Simulation summary

| compound | space group | system | theory | remark | result | experimental value |
|---|---|---|---|---|---|---|
| Al$_2$TaTi$_5$C$_4$ | P3m1, #156 | +2.4% isotropic strain within the (0001) plane | PBEsol | - | volume 13 Å³ per atom | - |
| Tl$_3$AsSe$_3$ | R3m, #160 | pressurized to 1 GPa | HSE06@PBE | - | calculated band gap 1.0 eV | Tl3AsSe3 (R3m) at ambient pressure: band gap 1.3 eV |
| SnS$_2$ | Fd$\bar{3}$m, #227 | - | PET-MAD-S 1.6 (machine-learned potential) | - | volume 24 Å³ per atom | - |
| ordered CdS$_{0.25}$Se$_{0.75}$ | Cm, #8 | +2% strain applied along the [010] axis | PBEsol | - | calculated smallest direct gap 0.579 eV | - |
| ZnNiN$_2$Cl$_2$ | Amm2, #38 | - | rev-vdW-DF2 | - | density of states within about 0.2 eV of the Fermi level 0.418 states/eV per atom | - |
| O3-NiO$_2$ | - | initial space group R$\bar{3}$m | r²SCAN+rVV10 | doubtful: it includes the strain energy of another functional's geometry | energy relative to the I4/m structure -27.44 meV/atom | - |
| InY$_3$N$_4$ | R$\bar{3}$m, #166 | -0.8% strain applied along the [0001] axis | LDA | - | energy relative to the unstrained cell 0.849 meV/atom; uniaxial stress, positive in tension -2.397 GPa | - |
| TiZrHfSe$_6$ | P3m1, #156 | - | rev-vdW-DF2 | doubtful | density of states within about 0.2 eV of the Fermi level 0.154 states/eV per atom | - |
| WSe$_2$ | - | two-dimensional structure, ε$_{biax}$ = +4% in plane | optB86b-vdW | - | energy relative to the unstrained cell 42.72 meV/atom; mean in-plane stress, positive in tension 5.064 N/m | - |
| Sn$_2$LaNaO$_6$ | P4/mmm, #123 | - | PBEsol | - | energy of formation -2.2 eV per atom | - |
| B20 RhGe | - | - | PBE | doubtful | density of states within about 0.2 eV of the Fermi level 0.210 states/eV per atom | - |
| La3Pt3Sb4 | I-43d | - | optB88-vdW | - | density of states within about 0.4 eV of the Fermi level 0.797 states/eV per atom | - |
| Fe | I4/mmm | +6.75% shear strain between [100] and [001] | PBEsol | - | net moment 0.0 μB per atom | Fe (bct, I4/mmm): saturation moment per atom 2.2 μB (40 K, 0.8 nm film on MgO(001), Au capped, polarised neutron reflection) |
| WSiC$_2$ | Cm, #8 | -1.6% isotropic strain within the (001) plane | PBEsol | - | density of states within about 0.4 eV of the Fermi level 0.330 states/eV per atom; energy relative to the unstrained cell 9.878 meV/atom; mean in-plane stress, positive in tension -8.110 GPa | - |
| Al$_2$Cs$_2$SO$_3$ | R$\bar{3}$m, #166 | -0.75% isotropic strain within the (0001) plane | MACE-MPA-0 (machine-learned potential) | - | energy relative to the unstrained cell 1.273 meV/atom; mean in-plane stress, positive in tension -1.312 GPa | - |
| Sb2STe2 | R3m | at 3 GPa | PBE+D3(BJ) | - | lattice constant a 4.080 Å; lattice constant c 27.93 Å; density 6.568 g/cm³; mean distance to the nearest neighbour 2.868 Å; shortest distance from Sb to its first shell of neighbours 2.710 Å; longest distance from Sb to its first shell of neighbours 3.152 Å | - |
| buetschliite (CaK$_2$C$_2$O$_6$) | - | - | PBE | - | volume 14 Å³ per atom | volume 13.80 Å³/atom (diffraction) |
| TaS2 | - | sheet, +3% biaxial strain in its plane | LDA | - | work function 5.3 eV | - |
| AlYIn$_2$N$_4$ | Pm, #6 | - | PBEsol | without LO-TO splitting | top optical phonon 657 cm⁻¹ | - |
| Cr$_2$Mo$_2$CN$_3$ | P3m1, #156 | - | LDA | - | density of states within about 0.4 eV of the Fermi level 0.524 states/eV per atom | - |
| CrN | I4/mmm, #139 | - | r2SCAN | - | shear modulus (Hill average) 192.8 GPa; Young's modulus (Hill average) 470.3 GPa; largest spin moment on one atom 2.656 μB; Poisson's ratio (Hill average) 0.219; longitudinal speed of sound in a polycrystal 9.385 km/s; transverse speed of sound in a polycrystal 5.627 km/s | CrN (Fm-3m): Young's modulus 400 GPa (298 K), Poisson's ratio 0.22 (film); CrN (orthorhombic, Pnma): ordered moment 2.4 μB (for Cr) |
| K$_4$SbTaO$_6$ | P3, #143 | -4.5% strain along the [0001] axis, no transverse cell relaxation | PBE | - | lowest optical phonon at the zone centre (negative if imaginary) 60.76 cm⁻¹ | - |
| SnCuCaO$_4$ | I4mm, #107 | - | PBEsol | - | lattice constant a 3.763 Å; lattice constant c 11.53 Å; density 5.827 g/cm³; mean distance to the nearest neighbour 2.043 Å | - |
| ordered Sc$_2$Se$_{1.5}$Te$_{1.5}$ | - | two-dimensional structure | HSE06 | - | ionization potential 5.9 eV | - |
| Cd4ZnSe5 | I-4m2 | +0.8% uniaxial strain along [001] | HSEsol | - | calculated smallest direct gap 1.453 eV | - |
| In$_4$YN$_5$ | C2/m, #12 | at the lattice parameters of YSc$_4$N$_5$ | MACE-MPA-0 (machine-learned potential) | without LO-TO splitting | top optical phonon 570 cm⁻¹ | - |
| Mn$_2$HfP | I4$_1$/amd, #141 | - | PBE | - | lattice constant a 3.641 Å; lattice constant c 32.02 Å | - |
| Fe$_2$Sb | P4/nmm, #129 | - | PBE | - | volume 16 Å³ per atom | - |
| WTaS$_2$Se$_2$ | P$\bar{6}$m2, #187 | +1.6% strain along the [11$\bar{2}$0] axis, no transverse cell relaxation | PBE+D3(BJ) | - | mean distance to the nearest neighbour 2.501 Å; shortest distance from S to its first shell of neighbours 2.436 Å; longest distance from S to its first shell of neighbours 2.448 Å | - |
| SnInCu$_2$Au$_2$ | I4mm, #107 | +1.12% shear deformation between [110] and [001] | PBE+D3(BJ) | - | density of states within about 0.2 eV of the Fermi level 0.306 states/eV per atom | - |
| Be2YNbSi2 | P-3m1 | - | r2SCAN | doubtful: it includes the strain energy of another functional's geometry | energy of formation -0.6 eV per atom | - |
| GaIn$_3$Se$_2$S$_2$ | P3m1, #156 | -3% isotropic strain within the (0001) plane | PBE+D3(BJ) | - | volume 26 Å³ per atom | - |